Computed values

r²SCAN predicts that monoclinic In4Al2As5Sb (Cm, #8) (biaxially strained by +2% in the (100) plane) has an energy difference ΔE with respect to the unstrained lattice of 8.207 meV atom⁻¹ and a mean in-plane normal stress in the tension-positive convention of 2.347 GPa.

SCAN predicts that cubic Na3InF6 (Fm-3m, #225) has an atomic volume of 14.7 A^3/atom.

PBE predicts that trigonal YInAlN3 (P-3m1, #164) (P-3m1 atomic arrangement with 33% mixed pairs) has a B0 of 176 GPa.

rev-vdW-DF2 gives a two-dimensional crystal of SnS2 (keeping the WS2 lattice) a work function of 5.75 eV.

PBE+D3 gives tetragonal CuBeCl4 (P-4m2, #115) (remark: doubtful: it includes the strain energy of another functional's geometry) a formation energy from the elements of -0.95 eV per atom.

PBEsol gives cubic CaTi2SnO6 (Fm-3m, #225) (keeping the PbTi2SnO6 lattice) a theoretical smallest direct gap of 1.552 eV.

PBEsol gives TlSe-type InGaSe2 (biaxially strained by +0.75% in the (110) plane) an energy difference ΔE with respect to the unstrained lattice of 0.545 meV atom⁻¹ and a mean in-plane normal stress in the tension-positive convention of 0.529 GPa.

Experiment gives MnAs (Pnma) a volume of 16.73 Å³/atom (diffraction). PET-OMat-S (machine-learned potential) predicts that MnP-type MnAs (remark: not the ground state) has an atomic volume of 14.2 A^3/atom.

PBE gives rhombohedral FePd (R-3m, #166) a formation energy from the elements of 0.02 eV per atom.

PBEsol+D3 gives tetragonal Rb4HCl3 (P4/mmm, #123) a θD from the mean sound velocity of 175.5 K.

MACE-MPA-0 (machine-learned potential) gives monoclinic IrPtNi6Si8 (Pm, #6) a Voigt–Reuss–Hill shear modulus of 72.82 GPa and an aggregate Young's modulus Y (VRH) of 190.9 GPa.

PBE gives PdAu (R-3m) (+0.75% biaxial strain in the (10-10) plane) a theoretical Eg of 0.00 eV.